Computed values

With r2SCAN, we obtain for the (010) face of calcium aluminum nitride (Ca4Al2N) [Cmmm, #65] (remark: on the Ca2N side of (010), nearest to Ca) a r2SCAN transition-state energy for H2 dissociation of -0.01 eV. Calculations on the Cu-Ag compound Cu7Ag2 [I4/mmm, #139] with LDA yield a ρ of 10.09 g/cm^3, a formation energy ΔEcp relative to the most competing phases of 50 meV atom⁻¹ and a density of states at the Fermi level of 0.29 per eV per atom. Calculations on the (130) surface of Zr3SiO [Cmcm] with r2SCAN yield a workfunction of 3.63 eV. Calculations on Pt2Al3 [P-3m1] with r²SCAN+rVV10 yield a magnetic moment of 0.00 μB/atom. Calculations on LaZn4 [I4/mmm] with r²SCAN+rVV10 yield a magnetic moment of 0.00 μB/atom. With r2SCAN, we obtain for SnGeO4 [P21/c] an optical dielectric constant calculated with r2SCAN of 4.13. Calculations on Na2Y2P2O12S [Cc, #9] with r2SCAN yield a ρ of 3.06 g/cm^3, a formation energy ΔEcp relative to the most competing phases of 77 meV atom⁻¹ and a cohesion energy of 5.59 eV atom⁻¹. Calculations on La4Ge2Sb [I-42d, #122] with r2SCAN yield a shear modulus μ of 27 GPa and an elastic modulus (E) of 69 GPa. With r2SCAN, we obtain for layered α-AlLiO2 (NM calculation) a V/N of 8.0 Å³ per atom. Measurements on AlLiO2 (P41212) find a volume of 10.43 Å³/atom (345 K, diffraction). Calculations on CdAg2SiS4 [I-4, #82] with r²SCAN+rVV10 yield a relative area of the {001} form in the equilibrium morphology of 0.0 %. Calculations on manganese nickel arsenide (MnNi7As2) [I4/mmm, #139] with r2SCAN (remark: with most of the surface rearranged) yield an elongation ratio of the Wulff shape of 1, a flatness of the Wulff construction of 1.052, a weighted surface energy γ̄ (Wulff shape) of 1.47 J/m², an energy of formation of a 5 nm nanocrystal of -0.036 eV atom⁻¹ and a sphericity of the equilibrium crystal shape of 0.94. With r2SCAN, we obtain for F at an interstitial site in Y-Zn-Ga compound Y3Zn7Ga4 [C2/m, #12] a single-atom fluorine binding energy in the host of 3.27 eV, a partial atomic volume of a single added F atom of 11.1 Å3 and a change in total magnetic moment of the cell on adding one F atom of 0.00 μB. With RPBE, we obtain for the (0001) face of tin arsenide (Sn4As3) [R-3m, #166] a RPBE adsorption energy of H of 0.26 eV, a RPBE-calculated adsorption energy E_ads for OH of 0.17 eV and a difference in adsorption energy (H minus OH) calculated with the RPBE functional of 0.09 eV. With r²SCAN+rVV10, we obtain for Sn4In8TiMg3As16 [I-4m2, #119] a V/N of 27.7 Å³ per atom. Calculations on the (01-18) face of titanium tungsten carbide (Ti3WC4) [R-3m, #166] with r2SCAN (remark: on (01−18), O next to Ti, H to C and Ti) yield a r2SCAN H2O* dissociation barrier of 0.46 eV and a r2SCAN transition-state energy for H2O dissociation of -0.204 eV. With r2SCAN, we obtain for the (311) face of Mn-Ni compound MnNi2 [Cmmm, #65] (remark: on (311), O next to Mn, H to Mn and Ni) a dissociative adsorption barrier of gas-phase H2O (r2SCAN) of 0.11 eV, a r2SCAN H2O* dissociation barrier of 0.66 eV and a r2SCAN transition-state energy for H2O dissociation of 0.108 eV.